DFT results

formula  space group  system  theory  remark  computed bandgap [eV]  experiment
Ti2CoPtSi2  R3m, No. 160  -  r²SCAN  -  0.00  -
Ga4PAsSb2  Amm2, No. 38  at a pressure of 1 GPa  HSE  -  0.78  -
B4PAsSb2  Amm2  at 1 GPa  B3PW91  -  1.76  -
Ba3ZnSe4  R-3c, No. 167  +1.6% [0001] uniaxial strain, lateral dimensions fixed  B1WC  -  2.67  -
stibnite Sb2S3  Pnma, No. 62  ε_[001] = -0.75%, uniaxial  sX-LDA  -  1.48  unstrained Sb2S3 (orthorhombic, Pnma): band gap = 1.7 eV (300 K)
WOBr4  I4, No. 79  -  B3PW91  -  2.14  -
corundum-type In2S3  -  ε_[11-20] = +0.5%, uniaxial  MS-B86bl  -  0.89  unstrained In2S3 (I41/amd): band gap = 2.12 eV (powder, optical characterisation)
wolframite-type MnMoO4  P2/c  -  HSE  -  1.68  -
ordered AlP0.5As0.5  Pmn21, No. 31  -  DD-r2SCANH  -  2.54  -
TaPt3Se8  C2/m, No. 12  +1.6% [001] uniaxial strain, lateral dimensions fixed  r2SCAN+D3(BJ)  -  0.00  -
Hf2SSeTe2  Pmm2, No. 25  at a pressure of 0.5 GPa  HSEsol  -  0.00  -
Mg2Sn2PAs3  Pm  -  mBJ  -  0.26  -
Hf2Sn3Te10  P-3m1, No. 164  biaxially strained by -1% in the (0001) plane  HSE06+D3(BJ)  -  0.00  -
C2N2Se3  Pnma, No. 62  at a pressure of 1 GPa  DD-r2SCANH  -  3.63  -
Sr2HfPtO6  Fm-3m  at 2.5 GPa  HSE  -  3.80  -
Pt3Mn4  R3, No. 146  at a pressure of 20 GPa  HSE  not the ground state  0.00  -